cubic TiBaO₃ [Pm3̄m, #221] | DFT (r2SCAN) | atomic volume: 12.7 Å3/atom; vs measured: volume 13.61 Å³/atom (diffraction)